DFT results

| crystal | symmetry | case | functional | remark | result | measured |
|---|---|---|---|---|---|---|
| Sn3Ge3P5N3 | #174 | - | vdW-DF | - | N(E) within ~0.4 eV of EF 0.232 states/eV per atom | - |
| silicon dioxide | #15 | -3% uniaxial strain along [001] | revPBE+D3(BJ) | doubtful | reciprocal of the direction-averaged inverse hole effective mass 2.232 m_e | - |
| Al8BC5 | #166 | -0.8% uniaxial strain along [0001] | PBEsol | - | atomic volume 12 Å^3/atom | - |
| tungsten disulphide | #194 | +2% biaxial strain in the (0001) plane | rSCAN | - | theoretical minimum direct energy gap 1.656 eV | unstrained WS2 (P63/mmc): smallest direct gap = 1.97 eV (spectroscopic ellipsometry) |
| RuPtS4 | #65 | on the lattice of RuSnS4 | PBE | - | N(E) within ~0.2 eV of EF 1.118 states/eV per atom | - |
| Ga7N2P5 | #160 | +1% biaxial strain in the (0001) plane | PBEsol | - | atomic volume 18 Å^3/atom | - |
| Ga5AlN6 | #146 | +0.5% uniaxial strain along [0001] | HSE06@PBE | - | theoretical minimum direct energy gap 3.516 eV | - |
| BaSrRu2O6 | #123 | -3% biaxial strain in the (001) plane | PBE | - | relative change in the (001) interplanar spacing 2.926 % | - |
| InGaAl2P4 | #160 | -3% biaxial strain in the (0001) plane | HSE06 | - | theoretical minimum direct energy gap 2.368 eV | - |
| Ba2CeZrO6 | #123 | - | SevenNet-0 (machine-learned potential) | - | atomic volume 17 Å^3/atom | - |
| B2NSb | #187 | - | r2SCAN+rVV10 | - | atomic volume 18 Å^3/atom | - |
| Mo2Co2NiSi4 | #156 | +3% biaxial strain in the (0001) plane | PET-MAD-S 1.6 (machine-learned potential) | - | atomic volume 14 Å^3/atom | - |
| Pd4Au3Ag2Sn3 | P-3m1 | - | LDA | - | N(E) within ~0.4 eV of EF 0.398 states/eV per atom | - |
| HfRuC | P-62m | - | PBE | - | N(E) within ~0.2 eV of EF 0.481 states/eV per atom | - |
| Ga2AlNP2 | #44 | - | PBEsol | - | conduction-band effective mass 0.11 m_e | - |
| zirconium mononitride | #194 | -3% biaxial strain in the (0001) plane | PBEsol | - | a-axis length 3.070 Å; c-axis length 5.533 Å; calculated density 7.737 g/cc; average nearest-neighbour interatomic distance 2.248 Å; distance from nitrogen to the closest atom in its first coordination shell 2.248 Å; longest N bond length in the first coordination shell 2.248 Å | unstrained ZrN (Fm-3m): density = 7.18 g/cm³ |
| VNbC2 | #166 | - | PBEsol | - | calculated density 7.021 g/cc; average nearest-neighbour interatomic distance 2.129 Å; a-axis length 3.050 Å; c-axis length 14.78 Å; ⟨d⟩ from the V site to its 6 NNs 2.109 Å | - |
| ZrWO5 | I4mm | - | r2SCAN+rVV10 | doubtful: it includes the strain energy of another functional's geometry | formation energy per atom -2.7 eV/atom | - |
| Ge2Ga2Te5 | #164 | - | LDA | - | atomic volume 25 Å^3/atom | - |
| Y2HfNb | #25 | - | PET-MAD-S 1.6 (machine-learned potential) | - | wavenumber of the lowest-lying optical phonon at the Brillouin zone centre (negative if imaginary) 56.64 cm^-1 | - |
| LiH2AlCO5 | Imma | - | LDA | - | conduction-band effective mass 2.13 m_e | - |
| Cd3Zn3STe5 | #8 | -1.5% biaxial strain in the (001) plane | PET-OMAD-S (machine-learned potential) | - | ΔE vs. the undeformed cell 3.730 meV per atom; direction-averaged in-plane stress σip (positive for tension) -1.379 GPa | - |
| NbMo2Se4 | #12 | +3% uniaxial strain along [001] | PBEsol | - | theoretical band gap 0.0 eV | - |
| Pt2Si3C3Sn2 | #156 | +2.4% biaxial strain in the (11-20) plane | r2SCAN | - | N(E) within ~0.2 eV of EF 0.279 states/eV per atom | - |